Calculated properties

monoclinic PbZnSe2 [Cm, no. 8], keeping the CdZnSe2 lattice
functional: HSE06
remark: without LO-TO splitting
highest Γ-point phonon frequency: 259 cm⁻¹

tetragonal Y2Sc2CSb2 [I4/mmm, no. 139]
functional: PBEsol
bulk modulus B0: 87 GPa

tetragonal Sc2NiAl8 [P4/mmm, no. 123]
functional: HSEsol
density of states within about 0.4 eV of the Fermi energy: 0.248 states/eV per atom

monoclinic Hf4NbWAl6 [C2/m, no. 12]
functional: PET-OMat-S (machine-learned potential)
enthalpy of formation: -0.27 eV atom⁻¹

K2BaTa2O7 [I4/mmm], at 8 GPa
functional: HSE06
remark: without LO-TO splitting
highest Γ-point phonon frequency: 870 cm⁻¹

tetragonal MgBe2ZnSe4 [P-42m, no. 111]
functional: PBEsol
enthalpy of formation: -0.82 eV atom⁻¹

RbAu2PSe4 [I222], at 1.5 GPa
functional: DD-RSH-CAM
theoretical Eg^dir: 2.083 eV

Ni4AuCuSn2 [Amm2]
functional: WC
density of states within about 0.2 eV of the Fermi energy: 0.602 states/eV per atom

Sr3Al2O6 [I4/mmm], +0.8% biaxial strain in the (001) plane
functional: B3PW91
theoretical Eg^dir: 4.262 eV
observed: unstrained Sr3Al2O6 (Pa-3): band gap 6.3 eV

tetragonal CaPtLi2 [P4/mmm, no. 123], keeping the CaPtAu2 lattice
functional: HSE06
remark: doubtful
average vF: 5.873 10⁵ m/s

rhombohedral NaPbSeCl [R3m, no. 160]
functional: WC
hole conductivity effective mass (directional harmonic mean): 0.826 m_e

RbLi2YCl6 [R-3], at 2 GPa
functional: r2SCAN+D3(BJ)-ATM
remark: without LO-TO splitting
highest Γ-point phonon frequency: 346 cm⁻¹

orthorhombic Ba2SrCaS4 [Cmmm, no. 65]
functional: r2SCAN
highest Γ-point phonon frequency of the simulation cell: 266.9 cm⁻¹
mixing energy relative to Sr3CaS4 and Ba3CaS4 in the Cmmm structure: 39.70 meV atom⁻¹

tetragonal LiGeP2 [I-42d, no. 122]
functional: r2SCAN+SOC
average volume per atom: 20.7 Å^3/atom

tetragonal LaNi2Ge2 [I4/mmm, no. 139]
functional: HSE12
average volume per atom: 17.2 Å^3/atom

anticotunnite lithium sulphide
functional: r2SCAN+D3(BJ)
theoretical Eg^dir: 4.708 eV

monoclinic SrS4 (strontium tetrasulfide) [P2/m, no. 10]
functional: MACE-MPA-0 (machine-learned potential)
remark: doubtful
average volume per atom: 26.0 Å^3/atom

monoclinic Cu2Al2S3Te [C2, no. 5], +0.75% equibiaxial strain in (100)
functional: PBEsol
remark: doubtful
static dielectric constant κ: 10.0

tetragonal ZrInSi2 [P4/mmm, no. 123]
functional: optB88-vdW
enthalpy of formation: -0.02 eV atom⁻¹

CrAl3 [I4/mmm]
functional: PBEsol
remark: not the ground state; without LO-TO splitting
highest Γ-point phonon frequency: 395 cm⁻¹

rhombohedral TlPF6 (thallium(I) hexafluorophosphate) [R-3m, no. 166], -0.8% equibiaxial strain in (0001)
functional: optB88-vdW
average volume per atom: 14.6 Å^3/atom
observed: unstrained TlPF6 (Pa-3): volume 15.64 Å³/atom (diffraction)

trigonal GaSc3N3As [P3m1, no. 156]
functional: r2SCAN
average volume per atom: 16.1 Å^3/atom

monoclinic Sr2CaPbTe4 [P2/m, no. 10], uniaxial [001] strain of +1.5%
functional: PBEsol
remark: without LO-TO splitting
highest Γ-point phonon frequency: 175 cm⁻¹

rhombohedral Hf2TiN2 [R-3m, no. 166], shear strain of +2.25% between the [0001] and [1-100] directions
functional: HSE03+SOC
remark: doubtful: the average over energy may be far from the value at the Fermi level itself, and can even change the other way
density of states within about 0.2 eV of the Fermi energy: 0.305 states/eV per atom